We ran PBE on ordered SrHf0.5Zr0.5O3 [Amm2, #38] and found that its ρ is 6.237 g/cm^3, its mean nearest-neighbour distance is 2.184 Å, its unit cell dimension a is 8.308 Å, its b-axis length is 5.872 Å, its c lattice constant is 5.904 Å and its average nearest-neighbor distance at the 4-coordinate Zr site is 2.070 Å.

When PdCoB2 [Pmn2_1, #31] is calculated with PET-OMat-S (machine-learned potential), the lowest q = 0 optical phonon frequency ν_opt (minus sign if imaginary) is 132.4 cm⁻¹.

In the lab, TiC (NaCl type, Fm-3m) shows a formation enthalpy of -185 kJ/mol (298 K). We ran MS2 on TiC [P6_3mc, #186] (remark: doubtful: it includes the strain energy of another functional's geometry) and found that its enthalpy of formation is -0.34 eV/atom.

When In2GaN2As [P3m1, #156] is calculated with PET-OMat-S (machine-learned potential) (remark: without LO-TO splitting), the highest optical phonon frequency at Γ is 564 cm⁻¹.

When ordered ZnSe0.5Te0.5 [P3m1, #156] (biaxially strained by +1.5% in the (11-20) plane) is calculated with LDA, the volume is 25.0 Å³ per atom.

When ordered Cd0.8Zn0.2Se0.8Te0.2 [R3m, #160] (-2% uniaxial strain parallel to [0001]) is calculated with Stillinger-Weber (force field), the strain energy per atom is 2.676 meV per atom and the applied uniaxial stress (σ > 0 for tension) is -1.552 GPa.

We ran PBE+U on ordered Na0.4Li0.6FeO2 [P-1, #2] and found that its enthalpy of formation is -1.88 eV/atom.

When ordered W0.375Mo0.625N [P-3m1, #164] (at a pressure of 3 GPa) is calculated with PW91, the theoretical electronic band gap is 0.00 eV.

Measurements on Ti (Im-3m) find a volume of 17.68 Å³/atom (298 K, diffraction). We ran EAM (force field) on beta-Ti and found that its volume is 17.8 Å³ per atom.

Measurements on Ni3Fe (Pm-3m) find a volume of 11.14 Å³/atom (diffraction). When Ni3Fe [I4/mmm, #139] is calculated with EAM (force field), the volume is 10.5 Å³ per atom.

We ran optB88-vdW on WSeTe [Pm, #6] (biaxially strained by +2% in the (001) plane) and found that its volume is 25.1 Å³ per atom.

In experiments on SrTiO3 (Pm-3m), the highest zone-centre phonon is 546 cm⁻¹ (cubic perovskite, earlier experimental reports). We ran rigid-ion Morse (force field) on cubic SrTiO3 [Pm-3m, #221] (remark: without LO-TO splitting) and found that its highest optical phonon frequency at Γ is 689 cm⁻¹.

We ran revPBE on ordered Ta0.5Nb0.5VO5 [Pm, #6] (+1% uniaxial strain parallel to [010]) and found that its theoretical direct gap Eg,dir is 1.726 eV.

We ran LDA on TiAsCl [P3m1, #156] (biaxially strained by -1% in the (0001) plane) and found that its theoretical direct gap Eg,dir is 0.685 eV.

When B2 TmCd is calculated with RPBE, the net spin moment is 0.80 μB per atom.

When FeCo3 [Pmm2, #25] (biaxially strained by -1% in the (001) plane) is calculated with TPSS, the net spin moment is 1.79 μB per atom.